Calculated properties

CaPb2IrO6 (P21/c, no. 14) / r²SCAN / average volume per atom 13.9 Å3/atom
LuMnSn (P4/nmm, no. 129) / r²SCAN / average volume per atom 22.4 Å3/atom
V5Al2B4 (Immm, no. 71) / r²SCAN / average volume per atom 10.6 Å3/atom
Rb2CuP3S9 (P-1) / HSEsol / average volume per atom 27.9 Å3/atom
Co9Pd (Amm2) / r²SCAN / average volume per atom 11.2 Å3/atom
TlCuF4 (I4/mcm) / r²SCAN / average volume per atom 14.3 Å3/atom
sodium hydrogen selenide (Cc, no. 9) / r²SCAN / average volume per atom 24.9 Å3/atom
CsTl4Br5 (P4/mmm, no. 123) / r2SCAN+rVV10 / average volume per atom 32.2 Å3/atom
Co3NiN (Pm-3m, no. 221) / r²SCAN / average volume per atom 10.1 Å3/atom
antiperovskite Fe3RhN / PBE / average volume per atom 11.3 Å3/atom
Rb2Pd3S4 (Fmmm, no. 69) / HSEsol / average volume per atom 24.3 Å3/atom
Ba3BAs3 (P63/m, no. 176) / r2SCAN+rVV10 / average volume per atom 33.4 Å3/atom
Zr8Fe3Sb (P422, no. 89) / PBE / average volume per atom 20.0 Å3/atom
La2GeI2 (R-3m) / r2SCAN+rVV10 / average volume per atom 37.5 Å3/atom [expt.: volume 37.51 Å³/atom (diffraction)]
Ca9Ge (P-31m) / r²SCAN / average volume per atom 41.2 Å3/atom
magnesium indium telluride (I-42m, no. 121) / r2SCAN+rVV10 / average volume per atom 35.1 Å3/atom